Calculated properties

* TaV2 (Cmmm), +0.8% uniaxial strain along [100]: DFT (PBEsol) theoretical band gap Eg 0.00 eV [measured: unstrained TaV2 (C-15, Fd-3m): band gap 0 eV (a metal, no gap)]
* Cs2U2O7 (C2/m), +1.5% biaxial strain in the (001) plane: DFT (PBEsol) theoretical band gap Eg 1.58 eV
* C4O2Se4 (P2_1/c), +1.5% biaxial strain in the (010) plane, other dimensions held: HSE06+D3 theoretical band gap Eg 3.54 eV
* Mg2HgS2Te (Cmc21): CAM-B3LYP theoretical band gap Eg 5.09 eV
* NaSeO2F (P21/m): HSE06 hybrid DFT theoretical band gap Eg 5.26 eV
* Ta4VMn5 (P4/mmm), -1% biaxial strain in the (001) plane: HSE06 hybrid DFT theoretical band gap Eg 0.00 eV
* WPtSe2Te2 (P-3m1): HSE06 hybrid DFT theoretical band gap Eg 0.00 eV
* wurtz-stannite AgCd2GaS4, -4.5% biaxial strain in the (001) plane: DD-RSH-CAM theoretical band gap Eg 2.42 eV [measured: unstrained AgCd2GaS4 (Pmn21): band gap 2.28 eV (single crystal, 297 K, optical absorption edge)]
* ScAuAl (P-62c), +1.6% biaxial strain in the (10-10) plane, other dimensions held: HSE06 hybrid DFT theoretical band gap Eg 0.00 eV
* CdGa2GeAs4 (I-42m), on the lattice of CdGa2SnAs4: HSE06 hybrid DFT theoretical band gap Eg 0.38 eV
* Fe5Si (P-3m1), -1% biaxial strain in the (0001) plane: DFT (PBEsol) theoretical band gap Eg 0.00 eV
* Cs3NbSe2Te2 (Fmm2): HSE06 hybrid DFT theoretical band gap Eg 2.37 eV
* GaAlSb2 (P3m1): evGW0@r2SCAN theoretical band gap Eg 1.11 eV
* Mg3Nb6O11 (P-3m1), +1.5% biaxial strain in the (10-10) plane: LC-ωPBE theoretical band gap Eg 6.33 eV
* beta-quartz GeO2 (P6_222): evGW0@r2SCAN theoretical band gap Eg 6.93 eV [measured: GeO2 (rutile, P42/mnm): band gap 4.68 eV (10 K, optical absorption)]
* YPd2Zn (R-3m): rMS-RPBEl theoretical band gap Eg 0.00 eV
* H5AsCl2 (Imm2): DD-PBE0 theoretical band gap Eg 7.80 eV
* Li2Ba2AsBi (P-6m2), on the lattice of Li2Ba2SbBi: PBE0 theoretical band gap Eg 1.79 eV
* Ga3Al2P4Sb (Imm2), +3% biaxial strain in the (001) plane: evGW0@PBEsol theoretical band gap Eg 1.39 eV
* MoPt7 (P-6m2): MS-B86bl theoretical band gap Eg 0.00 eV
* TiPtS4 (P-3m1): DFT-LDA theoretical band gap Eg 0.16 eV
* BaCaAl4Se4Te4 (C222): HSE06 hybrid DFT theoretical band gap Eg 2.85 eV
* Au8Ag3 (C2/m), +3% biaxial strain in the (001) plane: HSE06 hybrid DFT theoretical band gap Eg 0.00 eV
* MnTaMoIr (F-43m): DFT-LDA theoretical band gap Eg 0.00 eV